crystal & symmetry & system & functional & K$_0$ [GPa] & measured \\
\hline
tetragonal PbTiO$_3$ & - & - & DFT (PBEsol) & 73 & bulk modulus 81.56 GPa \\
fcc La & Fm-3m & - & r2SCAN meta-GGA & 23 & bulk modulus 24.8 GPa (fcc) \\
Ca$_3$AsCl$_3$ & Pm-3m & - & PET-MAD-S 1.6 (machine-learned potential) & 39 & - \\
Ba$_2$NH & R-3m & - & DFT (PBEsol) & 37 & - \\
LiPt$_2$ & Fd-3m & - & PET-OMAD-S (machine-learned potential) & 156 & - \\
NiAs-type NiTe & P6$_3$/mmc & - & MACE-MPA-0 (machine-learned potential) & 93 & bulk modulus 103 GPa \\
ScTi$_3$N$_4$ & Pm-3m & - & DFT (PBEsol) & 276 & - \\
CdSO4 & I-4 & - & PET-OMAD-S (machine-learned potential) & 17 & - \\
GaAlN$_2$ & R3m & +1.6% biaxial strain in the (0001) plane & DFT (PBEsol) & 175 & - \\
CsCl-type SiOs & - & - & rev-vdW-DF2 & 288 & - \\
Ti$_2$NbMoN$_4$ & Cmmm & - & PET-MAD-S 1.6 (machine-learned potential) & 271 & - \\
Zr$_2$HfC & P6$_3$/mmc & - & r2SCAN meta-GGA & 128 & - \\
zincblende CdS & F-43m & -0.75% biaxial strain in the (111) plane & DFT (PBEsol) & 64 & unstrained CdS (hexagonal, P63mc): bulk modulus 59 GPa (polycrystal, 293 K) \\
YGaN$_2$ & P-4m2 & - & DFT (PBE) & 125 & - \\
NbV & Pm-3m & - & DFT (PBEsol) & 187 & NbV (alloy, Im-3m): bulk modulus 153.8 GPa (from elastic constants measured by in-situ neutron diffraction) \\
NaZn2 & Fd-3m & - & DFT-LDA & 50 & - \\